We ran DFT (r2SCAN) on CsScPBr (R3m, rhombohedral) and found that its calculated band gap is 2.07 eV.

We ran PET-OMat-S (machine-learned potential) on MnFe$_{3}$Ge$_{8}$ (C222, orthorhombic) (+2% [010] uniaxial strain, lateral dimensions fixed) and found that its energy difference ΔE with respect to the unstrained lattice is 3.742 meV atom⁻¹ and its σ (uniaxial, tension positive) is 3.961 GPa.

When L12 NbIr$_{3}$ is calculated with CHGNet 0.3.0 (machine-learned potential), the K$_{0}$ is 261 GPa.

When PtPdNi$_{2}$Ge$_{4}$ (Pm, monoclinic) (-2.25% [010] uniaxial strain, lateral dimensions fixed) is calculated with DFT (PBEsol), the mean nearest-neighbour distance is 2.375 Å, the minimum first-shell coordination distance d$_{min}$ of Pt is 2.483 Å and the distance from platinum to the furthest atom in its first coordination sphere is 2.905 Å.

When Ga$_{3}$AlP$_{3}$As (Cm, monoclinic) (uniaxially strained by +3% along [010]) is calculated with MACE-MPA-0 (machine-learned potential), the energy difference ΔE with respect to the unstrained lattice is 6.486 meV atom⁻¹ and the σ (uniaxial, tension positive) is 3.180 GPa.

We ran PET-OMat-S (machine-learned potential) on rock-salt BaTe (Fm-3m) (-4.5% uniaxial strain along [111]) and found that its energy difference ΔE with respect to the unstrained lattice is 7.918 meV atom⁻¹ and its σ (uniaxial, tension positive) is -1.191 GPa.

In the lab, unstrained SiO2 (P42/mnm) shows an optical gap of 8.75 eV (single crystal, 290 K, optical absorption threshold). We ran DFT (PBE) on stishovite (SiO$_{2}$) (P4$_{2}$/mnm, tetragonal) (sheared by +2.4% between the [001] and [100] axes) and found that its calculated lowest direct band-gap energy E$_{dir}$ is 5.001 eV.

We ran HSE06@PBE on a freestanding sheet of Bi$_{4}$SeTe$_{5}$ (remark: doubtful: the k-points may have missed a band edge, or a crossing of bands) and found that its ionization potential (IP) is 5.57 eV.

In experiments on NiSi (Pnma), the highest zone-centre phonon is 398 cm⁻¹ (film, Raman scattering at room temperature). When B2 NiSi (Pm-3m) is calculated with DFT (PBEsol) (remark: without LO-TO splitting), the highest Γ-point phonon frequency is 232 cm⁻¹.

When ScGa$_{2}$Al$_{3}$N$_{6}$ (Cm, monoclinic) is calculated with MACE-MPA-0 (machine-learned potential), the K$_{0}$ is 163 GPa.

In the lab, unstrained KNiF3 (perovskite, Pm-3m) shows an ordered moment of 2.2 μB (for Ni). We ran DFT (r2SCAN) on perovskite KNiF$_{3}$ ((001) biaxial strain, ε = +3%) and found that its Γ-point frequency of the computational cell's topmost phonon branch is 518.2 cm⁻¹, its highest spin magnetic moment among all atomic sites is 1.681 Bohr magnetons, its energy difference ΔE with respect to the unstrained lattice is 12.43 meV atom⁻¹ and its average in-plane normal stress (+ tensile, − compressive) is 4.866 GPa.

When RuCuAl$_{4}$ (P4/mmm, tetragonal) (sheared by +4.5% between the [100] and [001] axes) is calculated with DFT (PBE), the calculated band gap is 0.00 eV.

When MoFeB (Fmmm, orthorhombic) is calculated with DFT-LDA (remark: doubtful: it includes the strain energy of another functional's geometry), the formation energy per atom is -0.21 eV/atom.

We ran HSE03 on Ba$_{2}$RuNbO$_{6}$ (P4/mmm, tetragonal) (uniaxially strained by +1% along [110]) and found that its magnetization M is 0.11 μ_B/atom.

We ran PBE0 on Sc$_{4}$InN$_{5}$ (Immm, orthorhombic) (uniaxially strained by -1.2% along [001]) and found that its calculated lowest direct band-gap energy E$_{dir}$ is 2.624 eV.

We ran PET-OMAD-S (machine-learned potential) on LiMg$_{2}$Hg (Fm-3m, cubic) and found that its cell volume per atom is 18.8 Å³ per atom.